Simulation summary

tetragonal WO3 in P4/ncc by PBEsol → average volume per atom 14 A^3/atom [experimental value: volume 13.74 Å³/atom (diffraction)]
PbSi5Ge6 in P-4m2 by PET-OMAD-S (machine-learned potential) → wavenumber of the lowest-lying optical phonon at the Brillouin zone centre (negative if imaginary) 17.21 cm⁻¹
WS2, ultrathin sheet by PBEsol → lattice parameter a 3.146 Å, average nearest-neighbour interatomic distance 2.399 Å, separation of the outermost nuclei along the surface normal 3.134 Å
Li2CdGe in Fm-3m by LDA (remark: doubtful) → average v_F 8.871 10⁵ m/s
NbWMoS6 in Cm, (100) in-plane biaxial strain of +1% by optB88-vdW → average volume per atom 19 A^3/atom
PbCd3Se4 in R3m by PET-MAD-S 1.6 (machine-learned potential) (remark: without LO-TO splitting) → highest phonon wavenumber at q = 0 (without LO–TO splitting) 190 cm⁻¹
InMgBiH6 in P3m1 by HSE06@PBE → calculated E_g^dir 1.598 eV
TiSiC2 in P3m1 by PET-OMat-S+D3(BJ) (machine-learned potential) → C44 42.70 GPa, ν (Hill average) 0.317, longitudinal acoustic velocity (polycrystalline average) 8.926 km s⁻¹, polycrystalline transverse sound velocity 4.621 km s⁻¹, Debye temperature from elastic wave velocities 680.8 K
BiP6 in C2/m, [001] axis strained uniaxially by +1% by PBEsol → electronic density of states near the Fermi level (within about 0.2 eV) 0.406 states/eV per atom, ΔE vs. the undeformed cell 0.216 meV per atom, applied uniaxial stress (σ > 0 for tension) 0.418 GPa
B1 PbSe by vdW-DF-cx → modulus of rigidity (Hill average) 29.25 GPa, VRH Young's modulus 73.80 GPa, C11 134.9 GPa, C12 9.91 GPa, C44 16.61 GPa [experimental value: shear modulus 25.3 GPa (300 K, ultrasonic pulse-echo), Young's modulus 65.2 GPa (300 K, from measured sound speeds, ultrasonic pulse-echo), C11 124 GPa (cubic), C12 19.8 GPa (rock salt, 195.8 K), C44 15.9 GPa (300 K)]
TaTi2Co6 in C222 by revTPSS → magnetization M 0.4 μB per atom
ZnPb3O4 in P4mm by PBE+D3(BJ) → average volume per atom 18 A^3/atom